We ran HSE06@PBE on a 2D slab of ZnH₂O₂ and found that its electron affinity (EA) is 1.39 eV.
When CoCuGeSi [Pm, no. 6] is calculated with PBE, the average volume per atom is 13.6 Å3/atom.
When vanadium(III) oxychloride [Pmmn, no. 59] ((001) plane strained biaxially by +2.25%) is calculated with SevenNet-0+D3(BJ) (machine-learned potential) (remark: without LO-TO splitting), the highest optical phonon frequency at Γ is 451 cm-1.
We ran Stillinger-Weber (force field) on Zn₃SSe₂ [P3m1, no. 156] (under uniaxial strain of +0.5% in the [11̄00] direction) and found that its total energy per atom referenced to zero strain is 0.140 meV atom⁻¹ and its uniaxial stress (tension positive) is 0.402 GPa.
We ran r2SCAN on a 2D slab of HfSeTe and found that its E_vac − EF is 4.88 eV.
When Ca₃LaSi₈ [P4̄m2, no. 115] is calculated with PBE, the average volume per atom is 21.1 Å3/atom.
When Ir₂PtNiSi₄ [Pm, no. 6] ((100) plane strained biaxially by -2.4%) is calculated with PBE (remark: doubtful), the total energy per atom referenced to zero strain is 17.44 meV atom⁻¹.
When GaAlO₃ [R3c, no. 161] (under uniaxial strain of -2% in the [0001] direction) is calculated with HSE06@PBE, the calculated lowest direct bandgap is 5.380 eV. Experimentally, GaAlO3 (alloy, R-3c) has a band gap of 6.45 eV (film, XPS energy-loss onset).
When BeCd2ZnSe4 [Pm] is calculated with PBE, the average volume per atom is 24.7 Å3/atom.
When ordered Ga₀.₇₅In₀.₂₅Sb [R3m, no. 160] is calculated with MACE-MPA-0 (machine-learned potential), the arithmetic mean of the Voigt and Reuss shear moduli is 22.83 GPa, the VRH Young's modulus is 58.82 GPa, the elastic modulus C11 is 82.51 GPa, the elastic modulus C12 is 30.15 GPa, the elastic modulus C13 is 25.20 GPa and the elastic modulus C33 is 90.75 GPa.
When ordered Hg₀.₂₅Zn₀.₇₅S₀.₈₇₅Se₀.₁₂₅ [P3m1, no. 156] (+2% (112̄0) biaxial strain, out-of-plane dimension fixed) is calculated with SevenNet-0 (machine-learned potential), the total energy per atom referenced to zero strain is 7.465 meV atom⁻¹ and the mean in-plane normal stress in the tension-positive convention is 2.564 GPa.
We ran PBEsol on Ga₂AlP₃ [P3m1, no. 156] ((0001) plane strained biaxially by +1.2%) and found that its calculated lowest direct bandgap is 1.441 eV.